{"formula": "BiSbS2I2", "sg": "Pmn2_1, orthorhombic", "case": "+1.5% strain along the [100] axis, no transverse cell relaxation", "xc": "PBE+D3(BJ)", "calculated minimum direct band gap [eV]": 1.657}
{"formula": "PtPdTe2S2", "sg": "Pm", "xc": "rev-vdW-DF2", "average volume per atom [Å³/atom]": 21}
{"formula": "anatase titania", "sg": "I4_1/amd, tetragonal", "xc": "DFT-PBE", "crystal density [g/cm³]": 3.777, "nearest-neighbor distance averaged over all atoms [Å]": 1.948, "unit cell dimension a [Å]": 3.803, "cell parameter along the c axis [Å]": 9.712, "average of the 6 shortest interatomic distances from the Ti site [Å]": 1.967, "experimental value": "density 3.8 g/cm³ (anatase, specific gravity), a = 3.793, c = 9.512 Å (anatase)"}
{"formula": "Zn5Se2Te3", "sg": "R3m", "case": "-3.6% biaxial strain in the (0001) plane, other dimensions held", "xc": "Stillinger-Weber (force field)", "strain energy per atom [meV per atom]": 48.86, "mean in-plane normal stress in the tension-positive convention [GPa]": -9.752}
{"formula": "CsRbMg2Cl6", "sg": "P-6m2, hexagonal", "case": "(0001) in-plane biaxial strain of -1%", "xc": "DFT-PBE", "calculated bandgap energy [eV]": 5.0}
{"formula": "Hg2Zn4Se5Te", "sg": "P3m1", "xc": "WC", "remark": "doubtful: it includes the strain energy of another functional's geometry", "heat of formation [eV atom⁻¹]": -0.4}
{"formula": "h-scandium mononitride", "sg": "P6_3/mmc, hexagonal", "xc": "PBE0", "calculated bandgap energy [eV]": 2.1, "experimental value": "ScN (Fm-3m): band gap 0.9 eV"}
{"formula": "Mn2SeTe", "sg": "P-4m2", "case": "on the lattice of Cd2SeTe", "xc": "DFT-PBEsol", "calculated bandgap energy [eV]": 0.1, "experimental value": "Mn2SeTe (alloy, P63mc): band gap 2.7 eV (film, UV-visible optical transmission)"}